Simulation summary

When the (010) surface of Mg2Cd2STe3 (space group Cm) (6.7 Å film) is calculated with DFT (PBEsol), the electron affinity is 3.6 eV.

Experimentally, GeO2 (P42/mnm) has a band gap of 4.68 eV (rutile, 10 K, optical absorption). We ran HISS on rutile GeO2 (space group P42/mnm) and found that its calculated maximum bandgap in the neighbourhood of the Fermi energy is 5.077 eV and its calculated E_gap (HOMO-LUMO) is 5.077 eV.

When the (010) surface of Cr2O3 (space group Immm) (7.7 Å film) is calculated with LDA+U (remark: not the ground state), the max. atomic spin moment ms is 2.869 μ_B.

When BaSrPt2Sn6 (space group Amm2) is calculated with SevenNet-l3i5 (machine-learned potential), the bulk elastic modulus is 66 GPa.

When Ca2PtNi3 (space group R-3m) is calculated with r2SCAN meta-GGA, the lattice parameter a is 5.075 Å and the length of lattice vector c is 12.84 Å.

We ran HSE06 hybrid DFT on Zn6Se5Te (space group P31m) and found that its calculated maximum bandgap in the neighbourhood of the Fermi energy is 2.290 eV and its calculated E_gap (HOMO-LUMO) is 2.290 eV.

When Pd4NiPt4 (space group I4/mmm) is calculated with PBEsol+DMFT, the calculated band gap is 0.0 eV.

We ran rev-vdW-DF2 on GeBi2Se4 (space group R3m) and found that its volume per atom is 27 Å³/atom.